| compound | symmetry | system | experimental value | functional | remark | result |
|---|---|---|---|---|---|---|
| rocksalt nickel oxide | - | - | ordered moment 1.9 μB (rhombohedrally distorted rocksalt, antiferromagnetic, for Ni, 7.7 K, neutron powder diffraction) | LDA+U | not the ground state | largest single-site spin moment (m_max) 1.778 μ_B |
| (11-20)-oriented SrPtAl2 surface | R-3m, no. 166 | d_slab = 6.5 Å | - | r²SCAN | - | γ_surf 1.18 J/m² |
| La2NiZn3 | Pmm2 | Cd substituting for Zn (next to 1 Ni and 2 Zn), 1 in 12 | - | r²SCAN | - | ΔE_sub 0.07 eV |
| Hg4BiS2Cl5 | P2_1, no. 4 | Zn on the Hg site (site 2 of 4), 1 out of 8 | undoped Hg4BiS2Cl5 (P21): band gap 2.52 eV (powder, diffuse reflectance) | PBE0-1/3 | - | theoretical maximum gap around the Fermi energy 4.523 eV; theoretical E_LUMO − E_HOMO 4.523 eV |
| Ba2Pt6SiAs | R-3m, no. 166 | - | - | MACE-MPA-0 (machine-learned potential) | - | stiffness matrix element C44 23.78 GPa; Poisson's ratio (Voigt–Reuss–Hill average) 0.374; vL (polycrystal) 3.605 km/s; polycrystalline transverse sound velocity 1.616 km/s; Debye temperature ΘD from the average sound velocity 194.7 K |
| (110)-oriented Ag9Cu surface | Pmmm, no. 47 | d_slab = 6.9 Å | - | r²SCAN | - | γ_surf 0.93 J/m² |
| VW3Se8 | Pmm2, no. 25 | - | - | PBEsol | - | density of electronic states g(E) within roughly 0.4 eV on either side of the Fermi level 0.316 states/eV per atom |
| Cs2Pt3Te4 | Fmmm | (110) surface, 12.1 Å film | - | SOGGA | doubtful: it includes the strain energy of another functional's geometry | γ_surf 0.71 J/m² |
| SrPbSe2 | P4/mmm | - | - | PBEsol | - | formation enthalpy -1.32 eV/atom |
| Fe5Sn | P-3m1, no. 164 | neutral Fe vacancy (next to 11 Fe and 3 Sn), supercell size: 36 atoms | - | PBEsol | - | mean outward displacement of first-shell atoms from the defect site -0.073 Å; max. displacement of host atoms 1.110 Å |
| W2MoSiC4 | P3m1, no. 156 | neutral Si on the Mo site, supercell size: 32 atoms | - | MS2 | - | density of electronic states g(E) within roughly 0.4 eV on either side of the Fermi level 0.471 states/eV per atom |
| ordered CoSbTe0.25S0.75 | P1, no. 1 | - | - | MACE-MPA-0 (machine-learned potential) | - | formation enthalpy -0.30 eV/atom |
| ordered In0.5Al0.5P0.5Sb0.5 | P2_1/m, no. 11 | neutral P on the Sb site, 32-atom cell, chemical potentials of the pure elements | - | PBEsol | - | formation enthalpy -0.05 eV |
| SrSnO3 | Imma | Fe substituting for Sn, 1 in 6 | - | r²SCAN+rVV10 | doubtful: it includes the strain energy of another functional's geometry | ΔE_sub 1.99 eV |
| ordered Ta0.5Nb0.5Ge2 | C2/m, no. 12 | neutral Ge vacancy (next to 5 Ge, 3 Nb and 2 Ta), 48-atom cell, chemical potentials of the pure elements | - | HSE06 | doubtful: it includes the strain energy of another functional's geometry | formation enthalpy 2.99 eV |
| ordered GeSe0.5Te0.5 | Pmc2_1, no. 26 | atomically thin sheet, 2L | - | HSE12 | doubtful | ionization energy 4.41 eV |
| (010)-oriented barite-type TlO4Cl surface | - | d_slab = 8.6 Å | - | HISS | - | theoretical min. direct gap 6.708 eV |
| FeRh4Si2 | R-3m, no. 166 | - | - | PET-OMat-S (machine-learned potential) | - | stiffness matrix element C44 91.23 GPa; Poisson's ratio (Voigt–Reuss–Hill average) 0.322; vL (polycrystal) 5.818 km/s; polycrystalline transverse sound velocity 2.983 km/s; Debye temperature ΘD from the average sound velocity 413.6 K |
| (100)-oriented CaNi3Sb2 surface | C2/m, no. 12 | d_slab = 21.3 Å | - | HSE06 | doubtful: it includes the strain energy of another functional's geometry | γ_surf 0.99 J/m² |
| Pb2As3O6Br | P21/m | Si substituting for As (site 1 of 3), 1 in 12 | - | r²SCAN | - | ΔE_sub -1.27 eV |
| Ba2Cu3VS6 | C2/c | Sb substituting for S (4-fold site), 1 in 12 | - | PBEsol | - | theoretical maximum gap around the Fermi energy 0.372 eV; theoretical E_LUMO − E_HOMO 0.000 eV |
| La2Ir4AsP3 | P-4m2 | Sn substituting for As, 1 in 4 | - | PBEsol | - | ΔE_sub 1.49 eV |
| SrAu2ZnGa | F222, no. 22 | - | - | r²SCAN | - | density of electronic states g(E) within roughly 0.4 eV on either side of the Fermi level 0.425 states/eV per atom |
| ordered Ga0.125Al0.875Sb | Cm, no. 8 | neutral Sb vacancy (site 4 of 8), 32-atom cell, chemical potentials of the pure elements | - | PBEsol | doubtful: it relaxed to a cell whose proportions differ from the given one's by over 8% | formation enthalpy 3.01 eV |
| ScHfZr6 | Amm2, no. 38 | neutral Sc interstitial, 32-atom cell, chemical potentials of the pure elements | - | r²SCAN | - | formation enthalpy 2.91 eV |
| (100)-oriented ZrIn2Al surface | I4/mmm, no. 139 | d_slab = 4.1 Å | - | HSE06 | doubtful: it includes the strain energy of another functional's geometry | γ_surf 1.37 J/m² |
| CaZrO3 | R3c | (11-20) surface, 8.4 Å film | - | r²SCAN | - | γ_surf 1.39 J/m² |
| (001)-oriented BaSnS3 surface | Pnma, no. 62 | d_slab = 21.8 Å | - | r²SCAN | - | CBM depth below vacuum 3.74 eV |
| In3Al3P5As | P1, no. 1 | Si on the In site (site 2 of 3), 1 out of 6 | - | HSE06 | doubtful | theoretical maximum gap around the Fermi energy 1.530 eV; net spin magnetic moment per cell 0.000 μ_B; largest single-site spin moment (m_max) 0.000 μ_B |
| V2CrCo | P4/mmm, no. 123 | neutral Co on the Cr site, supercell size: 32 atoms | - | r²SCAN | doubtful | density of electronic states g(E) within roughly 0.4 eV on either side of the Fermi level 0.754 states/eV per atom; spin polarisation near the Fermi level 62.51 %; net spin magnetic moment per cell 11.48 μ_B; largest single-site spin moment (m_max) 1.394 μ_B |
| Rh2ZnIn2 | P4/mbm | neutral In vacancy, 30-atom cell | - | r²SCAN | - | density of electronic states g(E) within roughly 0.4 eV on either side of the Fermi level 0.334 states/eV per atom |
| CsKNiC4N4 | C2/c, no. 15 | neutral N vacancy (site 1 of 2), supercell size: 44 atoms | - | HSE03 | - | theoretical maximum gap around the Fermi energy 2.519 eV; theoretical E_LUMO − E_HOMO 2.519 eV; net spin magnetic moment per cell 1 μ_B; largest single-site spin moment (m_max) 0.227 μ_B |